1. cubic Ti₃As (Pm-3n, cubic): SOGGA volume 15 Å³ per atom
2. monoclinic SnNbHf₂S₈ (P2/m, monoclinic): HSE06+D3(BJ) volume 21 Å³ per atom
3. monoclinic InSb₃STe₅ (Cm, monoclinic): optB88-vdW volume 33 Å³ per atom
4. InGa4P2As3 (Imm2): r2SCAN volume 23 Å³ per atom
5. Lu2CCl2 (R-3m), at 2 GPa: r²SCAN+D3(BJ) volume 19 Å³ per atom
6. beta-acetonitrile (C2H3N) (Cmc21): r²SCAN+D3(BJ) volume 10 Å³ per atom; vs measured: volume 10.74 Å³/atom (206 K, diffraction)
7. rhombohedral ordered Mg₀.₂₅Cd₀.₇₅S₀.₅Se₀.₅ (R3m, rhombohedral): PBEsol volume 26 Å³ per atom
8. tetragonal Mn₂B (I4/mcm, tetragonal), +3% [100] uniaxial strain: PET-OMAD-S (machine-learned potential) volume 9 Å³ per atom; vs measured: unstrained Mn2B (I4/mcm): volume 9.29 Å³/atom (diffraction)